First-principles data

Hg2Zn5S7 (space group I-4m2, no. 119), -3% isotropic strain within the (001) plane by Stillinger-Weber (force field) → energy relative to the unstrained cell 9.077 meV/atom, mean in-plane stress, positive in tension -2.161 GPa
cesium hexafluorosilicate (space group Fm-3m, no. 225), at the lattice parameters of Cs2GeF6 by DFT-PBEsol → static permittivity 6.4
LaYFe2CGe2 (space group Cm, no. 8) by DFT-PBEsol → energy of formation -0.63 eV/atom
Na3Eu3Sb2Bi (space group P-62m, no. 189) by DFT-PBEsol → density 6.112 g/cm³, mean distance to the nearest neighbour 3.185 Å, lattice constant a 8.001 Å, lattice constant c 4.790 Å, mean distance from the Eu site to its 15 nearest neighbours 3.721 Å
KScBi2O6 (space group R3) by DFT-r2SCAN → hole mass (harmonic mean over directions) 1.099 m_e, shear modulus (Hill average) 44.58 GPa, Young's modulus (Hill average) 117.4 GPa, elastic constant C11 198.7 GPa, elastic constant C12 105.2 GPa
Tl-2212 (Ba2CaCu2Tl2O8), under 16 GPa by DFT-r2SCAN → change in volume -11.66 %
B3Al4As6Sb (space group Imm2, no. 44) by PET-MAD-S 1.6 (machine-learned potential) → elastic Debye temperature 445.6 K
lead metastannate (space group I4/mcm, no. 140), -1.5% isotropic strain within the (001) plane by vdW-DF-cx → calculated band gap 1.64 eV; vs expt.: unstrained PbSnO3 (Fd-3m): band gap 2.8 eV (powder, UV-vis diffuse reflectance)
TiMnO3-II by DFT-r2SCAN (remark: not the ground state) → volume 10.7 Å³/atom; vs expt.: TiMnO3 (R-3): volume 10.89 Å³/atom (diffraction)
Ti2VMo2 (space group R-3m, no. 166), under 2 GPa by DFT-r2SCAN → density of states within about 0.2 eV of the Fermi level 1.223 states/eV per atom
Hg2Zn4SeTe5 (space group P3m1) by DFT-PBEsol → energy of formation -0.32 eV/atom
Ba2SiSSe3 (space group P21/m, no. 11) by DFT-HSE06 (remark: doubtful) → hole mass (harmonic mean over directions) 0.514 m_e
copper(I) cyanide (space group P6mm, no. 183) by SCAN+rVV10 → mean electron mass 0.30 m_e
ordered In0.8Ga0.2P (space group I-4, no. 82) by PET-OMat-S (machine-learned potential) → shear modulus (Hill average) 34.10 GPa, Young's modulus (Hill average) 86.32 GPa, elastic constant C11 99.43 GPa, elastic constant C12 38.58 GPa, elastic constant C13 46.43 GPa, elastic constant C33 91.43 GPa
Ca3Ta2O3Te4 (space group P63) by SevenNet-l3i5 (machine-learned potential) → bulk modulus 41 GPa
Nd2MnIr4As3 (space group P-4m2, no. 115) by DFT-HSE06 → calculated band gap 0.00 eV
VRuCoGa (space group P4mm) by mBEEF → calculated band gap 0.00 eV
C10H10Br2N2Pd (space group C2/m, no. 12), -2% isotropic strain within the (100) plane by DFT-HSE06 → calculated band gap 3.47 eV
C2H6Cl5SeTa (space group Cmc21, no. 36) by HSE06+D3 → longest distance from H to its first shell of neighbours 1.087 Å
Cu2TlIn5P4S4 (space group I-42m, no. 121) by DFT-HSE06 → energy of formation -0.40 eV/atom
IrNi3Ge2Si2 (space group Pm, no. 6), uniaxial [001] strain of +1.2% by DFT-r2SCAN → lattice constant a 5.274 Å, lattice constant b 3.390 Å, lattice constant c 5.962 Å, density 8.877 g/cm³, mean distance to the nearest neighbour 2.336 Å, shortest distance from Ni to its first shell of neighbours 2.273 Å
Ta3VMn4Co8 (space group Pm-3m) by DFT-PBEsol → density of states within about 0.4 eV of the Fermi level 0.793 states/eV per atom, spin polarisation near the Fermi level 20.68 %, largest spin moment on one atom 3.223 μB
USbS (space group I4/mmm, no. 139) by DFT-HSE06 (remark: doubtful: it includes the strain energy of another functional's geometry) → energy of formation -1.28 eV/atom
MgNi2Al (space group P63/mmc, no. 194) by vdW-DF-cx → density of states within about 0.2 eV of the Fermi level 0.572 states/eV per atom, energy relative to the P4/mmm structure 102.1 meV/atom